Task: estimate the r2SCAN meta-GGA result for CsBa2LaGe4 [Pmmn, #59] (remark: the magnetic order is undecided).
Answer: net moment 0.10 μB per atom

Q: What does r²SCAN+U give for Co15Cr(TeO3)8F16 [P1, #1]?
A: The bulk modulus is 79 GPa.

Q: What does r²SCAN+rVV10 give for the KAu2(10-11) surface [P6/mmm, #191]?
A: The surface energy is 0.44 J/m².

Q: What does HSE06 hybrid DFT give for MgZn3Ga2Sb2N8 [P1]?
A: The computed band gap is 1.99 eV.

Q: What does r²SCAN+rVV10 give for AcSBr [P2_1/c, #14]?
A: The energy of formation is -2.49 eV per atom.

Q: What does HSE06 hybrid DFT give for rock-salt BaS [Fm-3m]?
A: The energy of formation is -2.31 eV per atom.
As measured, it has a formation enthalpy of -460 kJ/mol (298 K, tabulated standard enthalpy).

Q: What does HSE06 hybrid DFT give for AlTaO4 [I41md]?
A: The computed least direct gap is 4.35 eV, the density is 7.32 g/cm³ and the energy above competing phases is 52 meV/atom.
When AlTaO4 (alumotantite, Pbcn) is measured, the density is 7.47 g/cm³.

Q: What does r²SCAN+rVV10 give for LiIn2Al2Sb3Te2 [I-4m2, #119]?
A: The net moment is 0.00 μB per atom.